Simulation summary

Formula	Space group	System	Theory	Remark	Result	lab value
CsTlF2	P4/mmm, tetragonal	at the lattice parameters of CsKF2	GGA-PBEsol	-	lowest zone-centre optic mode frequency (negative when imaginary) -136.8 cm^-1; orientationally averaged electronic relative permittivity εr,∞ 3.307; n∞ (orientational average) 1.818; double refraction (ne − no) -0.005	-
α-quartz SiO2	P3221, trigonal	+1% axial strain in the [11-20] direction	GGA-PBE	doubtful	orientationally averaged effective hole mass (harmonic average) 3.382 m_e	-
IrCoNiSi6	Imm2, orthorhombic	-	PET-OMat-S (machine-learned potential)	-	compression modulus 169 GPa	-
GaTe	-	isolated sheet, uniaxial strain εyy = +4%, y in-plane and ⊥ shortest lattice vector	GGA-PBEsol	-	effective mass of electrons 0.21 m_e	-
Ga3PAs2	Imm2, orthorhombic	-	HSE	-	theoretical minimum direct band gap 1.890 eV	-
HfSi	Cmcm, orthorhombic	-	GGA-PBE	-	V/N 17.7 Å³/atom	HfSi (Pnma): volume 16.97 Å³/atom (diffraction)
GeS	-	sheet, -3% biaxial strain in its plane	GGA-PBE	-	electron affinity (EA) 3.45 eV	-
Ge3Sn3Si2	Cm	at 1.5 GPa	vdW-DF2	-	Fermi-level density of states 0.060 states/eV per atom	-
Hf2ZrNbO8	P-4m2, tetragonal	-0.5% (110) biaxial strain	GGA-PBEsol	-	V/N 10.7 Å³/atom	-
η-Fe5Si3	-	-2% (0001) biaxial strain	GGA-PBE	-	(0001) out-of-plane strain 1.154 %	-
Al2PAs	R3m, rhombohedral	+0.75% (11-20) biaxial strain	GGA-PBEsol	-	energy difference ΔE with respect to the unstrained lattice 1.168 meV atom⁻¹; average of the two in-plane principal stresses (tension taken as positive) 1.193 GPa	-
In6P5As	P3m1, trigonal	-	HSE06@PBE	-	theoretical VBM–CBM gap 1.01 eV	-
CsRbZrCl6	F-43m, cubic	-	PET-OMAD-S (machine-learned potential)	-	V/N 29.8 Å³/atom	-
TiSi2O6	C2, monoclinic	+0.75% (001) biaxial strain	RPBE	-	V/N 15.2 Å³/atom	-
Ga2Al3PAs4	I-4m2, tetragonal	-	LDA	-	effective mass of electrons 0.12 m_e	-
TaNb3P4	Pmm2, orthorhombic	+2.4% biaxial (010) strain at constant perpendicular cell length	SCAN	doubtful: the k-mesh, or the interpolation on it, may be too coarse	electronic density of states near the Fermi level (within about 0.2 eV) 0.126 states/eV per atom	-